Calculations on pseudobrookite-type magnesium dititanate with r2SCAN, at 300 K with vibrations yield an equilibrium volume at 300 K (r2SCAN + phonons) of 11.48 A^3/atom. When it is measured, the volume is 11.37 Å³/atom (diffraction).
Calculations on Ba3Cr2MoO9 (P63/mmc, no. 194) with r2SCAN, at 300 K with vibrations yield an equilibrium volume at 300 K (r2SCAN + phonons) of 13.22 A^3/atom.